First-principles data

## K2HgSnSe4 in I-42m
HSE06+D3 results
volume: 26.7 Å³ per atom
measured: volume 28.27 Å³/atom (diffraction)

## NaSmTe2 in R-3m, No. 166
r2SCAN+rVV10 results
volume: 32.1 Å³ per atom